Computed values

PBE+U gives BaFe2O8Si2 (P-3c1) a formation energy per atom of -2.7 eV per atom.
revPBE gives ordered Sn0.5Ge0.5 (Imm2) (+3.6% uniaxial strain along [010]) a mean atomic volume of 32 Å³/atom.
LDA gives CdSnO2 (P4mm) a mean atomic volume of 16 Å³/atom.
GFN1-xTB (tight binding) predicts that NbO8Ti3 (C2/m) (-3% biaxial strain in the (001) plane) has a density of states N(E) averaged over approximately E_F ± 0.4 eV of 0.382 states/eV per atom, an energy difference ΔE with respect to the unstrained lattice of 12.26 meV/atom and a mean in-plane normal stress in the tension-positive convention of -7.269 GPa.
PBEsol predicts that ordered Sc0.5Al0.5N (P4/mmm) has a conduction-band effective mass of 0.20 m_e.
SevenNet-l3i5 (machine-learned potential) gives O6Si2Sn (C2) a mean atomic volume of 15 Å³/atom.
PBE gives tetragonal O3PbTi (-3.6% biaxial strain in the (110) plane) a mean atomic volume of 13 Å³/atom. Measurements on unstrained O3PbTi (P4mm) find a volume of 12.67 Å³/atom (158 K, diffraction).
vdW-DF-cx gives body-centered cubic Nb (at 2 GPa) a density of states N(E) averaged over approximately E_F ± 0.2 eV of 1.465 states/eV per atom and an average Fermi velocity of 5.784 10⁵ m/s.